With r²SCAN, we obtain for Mn2TeO6 [P42/mnm] a mean atomic volume of 10.8 A^3/atom.
Calculations on Cs3Mn3V4O16 [P-1] with Boltzmann equation in r2SCAN+U (remark: without scattering by spins) yield a κL,max/κL,min at 300 K from the r²SCAN+U phonon BTE of 3.38, a κ_lat along the lowest-conductivity axis (T = 300 K, BTE, r²SCAN+U) of 0.38 W/(m·K) and a mean phonon thermal conductivity κph at 300 K calculated using r2SCAN with a Hubbard U correction of 0.865 W/(m·K).
Calculations on Pt4 Ta3 [I4/mmm, tetragonal] with r²SCAN yield a magnetic moment of 0.00 μ_B/atom.
With r²SCAN, we obtain for Ge2 Mo3 Nb3 [R32, rhombohedral] a mean atomic volume of 15.9 A^3/atom.
Calculations on MgFeGaO4 [P4122] (temperature: 300, mass of: Mg, mass: 300.0) with Boltzmann equation in r2SCAN+U, with Mg's mass set to 300 yield a mean fractional linewidth ⟨Γ/ω⟩ at T = 300 K from the phonon BTE (r2SCAN+U, one element assigned a different mass) of 1.24 %, a coherence fraction κC/κL at 300 K (r2SCAN+U, BTE, one element's mass changed) of 2.62 %, a τ_4ph⁻¹/τ_tot⁻¹ of heat-carrying modes (300 K, BTE, r²SCAN+U, modified mass for one element) of 4.2 % and a Λ50 at 300 K (phonon BTE, r2SCAN+U, mass of one element changed) of 376.8 nm.
Calculations on the (111) surface of Mn3Si [Pm-3n] with r²SCAN yield a vacuum work function of 4.08 eV.
With r²SCAN, we obtain for Ga1 In2 Te4 Tl1 [I222, orthorhombic] (remark: without LO-TO splitting) a highest phonon wavenumber at q = 0 (without LO–TO splitting) of 206 cm-1.
With r²SCAN, we obtain for Al4 C4 Si1 [Pnma, orthorhombic] a bulk modulus of 181 GPa. In the lab, Al4 C4 Si1 (P63mc) shows a bulk modulus of 182 GPa (powder, 295 K, energy-dispersive synchrotron X-ray diffraction to 6 GPa).
Calculations on rocksalt neodymium monoselenide [Fm-3m, cubic] with phonons alone in r2SCAN, at 300 K yield an electron mean free path λ at 300 K (r2SCAN) of 3.8 nm.
With r²SCAN, we obtain for As2 Mg1 [I4122, tetragonal] an electronic part of the relative permittivity at the r²SCAN level of 9.33.
With Boltzmann equation in r2SCAN, we obtain for 2H-aluminum nitride a coherence fraction κC/(κP + κC) at 300 K from r2SCAN BTE calculations of 0.03 %, a max-to-min anisotropy ratio of the phonon thermal conductivity at 300 K from r²SCAN BTE calculations of 1.12, a minimum over directions of the lattice thermal conductivity κl at 300 K from r2SCAN Boltzmann transport of 311.57 W/(m·K), a mean relative phonon linewidth at 300 K (BTE, r2SCAN) of 0.19 % and a directionally averaged lattice contribution to the thermal conductivity at 300 K (DFT, r2SCAN) of 336.9 W/(m·K). In experiments on it, the thermal conductivity is 260 W/(m K) (substrate ceramic).
Calculations on Al2 Pd5 [Cccm, orthorhombic] with r²SCAN yield a calculated energy gap of 0.00 eV.
With r2SCAN+rVV10, we obtain for chalcopyrite copper aluminium diselenide [I-42d, tetragonal] a ρ of 4.83 g/cm³, an energy above the lowest-energy combination of other phases of -35 meV/atom and a cohesive energy of 4.05 eV per atom. Experimentally, it has a density of 4.7 g/cm³ (chalcopyrite).
Calculations on Cu2 Sc1 Se3 [C2/m, monoclinic] with r²SCAN yield a κ-weighted median phonon MFP (r2SCAN, BTE, 300 K) of 38.7 nm and a Γ_4ph/Γ_total of heat-carrying phonons at 300 K (r2SCAN, BTE) of 9.7 %.
With HSE, we obtain for K1 La1 Na1 O5 Ta1 [P4/nmm, tetragonal] a calculated smallest direct band-gap energy Eg,dir of 5.21 eV.
With r²SCAN, we obtain for Cu1 Pd6 Te1 [Fm-3m, cubic] a magnetic moment of 0.00 μ_B/atom.
Calculations on Pb3 Y1(221) surface [Pm-3m, cubic] with r²SCAN yield a surface energy σ of 0.46 J/m2.
Calculations on F8 Li2 Ni3 [C2/m, monoclinic] (temperature: 300, mass of: Ni, mass: 7.0) with Boltzmann equation in r2SCAN, with Ni's mass set to 7 (remark: without scattering by spins) yield a κl,avg (300 K, BTE, r2SCAN, mass of one element modified) of 11.98 W/(m·K), a r2SCAN Boltzmann-transport lattice thermal conductivity κl along the best-conducting direction at 300 K after mass substitution on one element of 16.10 W/(m·K), a lowest directional κL at 300 K (r2SCAN, phonon BTE, mass of one element altered) of 5.11 W/(m·K), a ratio of maximum to minimum directional lattice thermal conductivity at 300 K from the Boltzmann transport equation with r2SCAN and an altered atomic mass for one element of 3.15, an isotopically pure average lattice thermal conductivity at 300 K (r2SCAN, BTE, one element's mass changed) of 12.02 W/(m·K) and an a-axis lattice thermal conductivity κ_lat at 300 K with mass substitution on one element (r2SCAN, phonon BTE) of 6.63 W/(m·K).
With r2SCAN with the gap of HSE06, with independent particles, we obtain for Ga4 Mg3 O9 [Cmm2, orthorhombic] a film k at 193 nm of 0.33 and a film refractive index at 193 nm of 1.93.
Calculations on As1 Ge1 W1(20-1) surface [C2/m, monoclinic] with r²SCAN yield a surface energy σ of 1.34 J/m2.
With r2SCAN+rVV10, from the optical spectrum, we obtain for Al3 Nd2 Ru1 [P63/mmc, hexagonal] a Drude plasma energy ħω_p of 2.81 eV.
With a learned potential, we obtain for Ti5TaN6 [C2/m] (pair: Ta Ti) a minimum MLIP antisite pair formation energy (cells relaxed with the MLIP, not with DFT) of 0.08 eV and an E(lowest other ordering) − E(crystal) from an ML potential (ML-relaxed cells without DFT relaxation, smallest cells only unless clearly negative in another) of 1 meV/atom.
With r²SCAN, we obtain for Rh1 Sb1 Te1 [P213, cubic] a mean atomic volume of 22.3 A^3/atom.
Calculations on Ca1 La1 Ni1 [Cmcm, orthorhombic] with r²SCAN yield a mean atomic volume of 29.4 A^3/atom.